Calculated properties

RbKS (Pnma) by HSE06 hybrid DFT => effective mass of electrons 0.31 mₑ
NaScTe2 (R-3m) by DFT (PBEsol) => effective mass of electrons 0.56 mₑ
CaPtO₃ (Cmcm), +1.5% shear deformation between [100] and [010] by DFT-LDA (remark: doubtful: the differences between the cells may be largely numerical noise or rounding) => effective mass of electrons 1.03 mₑ
Cd₃Mg₃S₂Se₄ (P3m1), uniaxial strain ε = -1% along [112̄0] by HSE06 hybrid DFT => effective mass of electrons 0.19 mₑ
SrTiV2O8 (C2/m) by DFT-LDA => effective mass of electrons 1.06 mₑ
C4H10N2O2 (Pnma) by PBEsol+D3(BJ) => effective mass of electrons 2.20 mₑ
Y3AlO6 (R3), at 9 GPa by AM05 => effective mass of electrons 0.67 mₑ
ordered In₀.₅Ga₀.₅P (P3m1), (0001) biaxial strain, ε = +1.5% by DFT (PBEsol) => effective mass of electrons 0.16 mₑ; vs lab value: In0.5Ga0.5P (alloy, F-43m): electron mass 0.092 m_e (film, optically detected cyclotron resonance)
Cs₄Mg₂Cd₂BiSb₃ (Fmm2), P = 1.5 GPa by r2SCAN meta-GGA => effective mass of electrons 0.20 mₑ
calcium thioaluminate (I422), uniaxial strain ε = -1.6% along [100] by HSE06 hybrid DFT => effective mass of electrons 0.45 mₑ
ordered Mg₀.₂₅Cd₀.₇₅Te₀.₂₅Se₀.₇₅ (R3m) by DFT-LDA => effective mass of electrons 0.08 mₑ
ordered Cd₀.₈Zn₀.₂Se₀.₂Te₀.₈ (R3m) by DFT (PBEsol) => effective mass of electrons 0.05 mₑ